First-principles data

Crystal & Symmetry & System & Method & Remark & Result & experimental value \\
\hline
GaAlSb$_{2}$ & P3m1, #156 & - & PET-MAD-S 1.6 (machine-learned potential) & - & C$_{44}$ 23.72 GPa & - \\
CsCl-type CdAg & - & lattice parameters set to MgAg values & PBE & - & C$_{44}$ 57.63 GPa; isotropic Poisson ratio (VRH) 0.399 & - \\
rocksalt YBi & - & - & optB86b-vdW & - & C$_{44}$ 19.73 GPa; isotropic Poisson ratio (VRH) 0.264; isotropic aggregate V$_{P}$ 3.555 km s⁻¹; v$_{t}$ (polycrystal) 2.014 km s⁻¹; Debye temperature from elastic constants 212.3 K & - \\
TiMo$_{3}$Fe$_{8}$ & P3m1, #156 & - & EAM (force field) & - & C$_{44}$ 73.77 GPa & - \\
W2TiGeSi5 & I4mm & - & PET-MAD-S 1.6 (machine-learned potential) & - & C$_{44}$ 173.4 GPa; isotropic Poisson ratio (VRH) 0.173; isotropic aggregate V$_{P}$ 6.517 km s⁻¹; v$_{t}$ (polycrystal) 4.096 km s⁻¹; Debye temperature from elastic constants 560.3 K & - \\
GaAs & R$\bar{3}$m, #166 & - & PBE & - & C$_{44}$ 33.36 GPa; isotropic Poisson ratio (VRH) 0.223; Vickers hardness (empirical model) 5.501 GPa; isotropic aggregate V$_{P}$ 4.586 km s⁻¹; v$_{t}$ (polycrystal) 2.738 km s⁻¹; Debye temperature from elastic constants 309.8 K & GaAs (F-43m): Poisson's ratio 0.24, Knoop hardness 7.5 GPa, longitudinal speed of sound 5.24 km/s, transverse speed of sound 3.35 km/s (300 K); GaAs (cubic, F-43m): Debye temperature 345 K (300 K) \\
BeMg$_{3}$Hg$_{3}$S$_{7}$ & R3m, #160 & - & PET-OMat-S (machine-learned potential) & - & C$_{44}$ 16.83 GPa & - \\
LaSc$_{2}$S$_{4}$I & P4/mmm, #123 & - & PET-MAD-S 1.6 (machine-learned potential) & - & C$_{44}$ 0.78 GPa; isotropic Poisson ratio (VRH) 0.422; isotropic aggregate V$_{P}$ 4.356 km s⁻¹; v$_{t}$ (polycrystal) 1.600 km s⁻¹; Debye temperature from elastic constants 172.2 K & - \\
Al & Fm-3m & - & PBE & - & C$_{44}$ 35.02 GPa; isotropic Poisson ratio (VRH) 0.323; isotropic aggregate V$_{P}$ 6.657 km s⁻¹; v$_{t}$ (polycrystal) 3.406 km s⁻¹; Debye temperature from elastic constants 446.4 K & C44 28.34 GPa (single crystal, 298 K), Poisson's ratio 0.35 (refined aluminium), longitudinal speed of sound 6.26 km/s (polycrystal, 293 K), transverse speed of sound 3.13 km/s (fcc, resonant ultrasound spectroscopy), Debye temperature 420 K (approximate value) \\
Na & Im-3m & - & PBEsol+SOC & - & C$_{44}$ 6.33 GPa; isotropic Poisson ratio (VRH) 0.344 & C44 4.19 GPa (single crystal, 299 K, adiabatic), Poisson's ratio 0.34 \\
ZrOS & P$\bar{4}$m2, #115 & - & MACE-MPA-0 (machine-learned potential) & doubtful: the cell is unstable against strain in DFT & C$_{44}$ 6.09 GPa; isotropic Poisson ratio (VRH) 0.369; isotropic aggregate V$_{P}$ 3.980 km s⁻¹; v$_{t}$ (polycrystal) 1.816 km s⁻¹; Debye temperature from elastic constants 227.7 K & - \\
Ga$_{5}$Al$_{2}$P$_{2}$As$_{5}$ & R3m, #160 & - & MACE-MPA-0 (machine-learned potential) & - & C$_{44}$ 32.97 GPa; isotropic Poisson ratio (VRH) 0.289; Vickers hardness (empirical model) 5.650 GPa; isotropic aggregate V$_{P}$ 5.367 km s⁻¹; v$_{t}$ (polycrystal) 2.926 km s⁻¹; Debye temperature from elastic constants 342.8 K & - \\
NbCoSi & P-62m & - & PET-OMat-S (machine-learned potential) & - & C$_{44}$ 132.3 GPa; isotropic Poisson ratio (VRH) 0.301; isotropic aggregate V$_{P}$ 6.612 km s⁻¹; v$_{t}$ (polycrystal) 3.528 km s⁻¹; Debye temperature from elastic constants 492.0 K & - \\
MgSc$_{2}$HfO$_{6}$ & P$\bar{3}$m1, #164 & - & MACE-MPA-0 (machine-learned potential) & doubtful: it relaxed to a cell whose proportions differ from the given one's by over 8% & C$_{44}$ 41.22 GPa; isotropic Poisson ratio (VRH) 0.345; isotropic aggregate V$_{P}$ 5.783 km s⁻¹; v$_{t}$ (polycrystal) 2.811 km s⁻¹; Debye temperature from elastic constants 404.1 K & - \\
Hg$_{4}$S$_{2}$SeTe & P3m1, #156 & - & PBE & doubtful & C$_{44}$ 10.35 GPa; isotropic Poisson ratio (VRH) 0.378; isotropic aggregate V$_{P}$ 2.791 km s⁻¹; v$_{t}$ (polycrystal) 1.238 km s⁻¹; Debye temperature from elastic constants 133.0 K & - \\
Y2CoAg & P4/mmm & - & PET-OMat-S (machine-learned potential) & - & C$_{44}$ 32.93 GPa; isotropic Poisson ratio (VRH) 0.306; isotropic aggregate V$_{P}$ 4.124 km s⁻¹; v$_{t}$ (polycrystal) 2.181 km s⁻¹; Debye temperature from elastic constants 261.3 K & - \\
Pd & Fm$\bar{3}$m, #225 & - & PBEsol & - & C$_{44}$ 79.54 GPa; isotropic Poisson ratio (VRH) 0.377; isotropic aggregate V$_{P}$ 4.801 km s⁻¹; v$_{t}$ (polycrystal) 2.131 km s⁻¹; Debye temperature from elastic constants 292.9 K & C44 71.1 GPa (single crystal), Poisson's ratio 0.375, longitudinal speed of sound 4540 m/s, or 4.54 km/s (fcc, 293 K), transverse speed of sound 1932 m/s (polycrystal, 293 K), Debye temperature 274 K (low-temperature value) \\
In2GaAlSb4 & P3m1 & - & SevenNet-0 (machine-learned potential) & - & C$_{44}$ 12.68 GPa & - \\
Co$_{4}$ZnGe$_{3}$ & R3, #146 & - & MACE-MPA-0 (machine-learned potential) & - & C$_{44}$ 74.72 GPa; isotropic Poisson ratio (VRH) 0.291; isotropic aggregate V$_{P}$ 5.603 km s⁻¹; v$_{t}$ (polycrystal) 3.043 km s⁻¹; Debye temperature from elastic constants 436.3 K & - \\
InGa$_{3}$Sb$_{4}$ & P3m1, #156 & - & PET-OMat-S (machine-learned potential) & - & C$_{44}$ 19.98 GPa; isotropic Poisson ratio (VRH) 0.262; Vickers hardness (empirical model) 3.462 GPa; isotropic aggregate V$_{P}$ 3.661 km s⁻¹; v$_{t}$ (polycrystal) 2.078 km s⁻¹; Debye temperature from elastic constants 217.3 K & - \\
BaSrOSe & P4/mmm & - & MACE-MPA-0+D3(BJ) (machine-learned potential) & - & C$_{44}$ 20.93 GPa; isotropic Poisson ratio (VRH) 0.244; isotropic aggregate V$_{P}$ 4.209 km s⁻¹; v$_{t}$ (polycrystal) 2.450 km s⁻¹; Debye temperature from elastic constants 270.6 K & - \\
W$_{4}$CoNi & R$\bar{3}$m, #166 & - & EAM (force field) & doubtful: it relaxed to a cell whose proportions differ from the given one's by over 8% & C$_{44}$ 42.82 GPa; isotropic Poisson ratio (VRH) 0.404; isotropic aggregate V$_{P}$ 4.306 km s⁻¹; v$_{t}$ (polycrystal) 1.726 km s⁻¹; Debye temperature from elastic constants 226.5 K & - \\
InGaAlAs3 & P3m1 & - & PBE & doubtful & C$_{44}$ 29.74 GPa; isotropic Poisson ratio (VRH) 0.257; Vickers hardness (empirical model) 4.823 GPa; isotropic aggregate V$_{P}$ 4.567 km s⁻¹; v$_{t}$ (polycrystal) 2.613 km s⁻¹; Debye temperature from elastic constants 292.5 K & - \\
Ba$_{3}$ZrSn$_{2}$O$_{9}$ & P$\bar{3}$m1, #164 & - & MACE-MPA-0 (machine-learned potential) & - & C$_{44}$ 84.01 GPa & - \\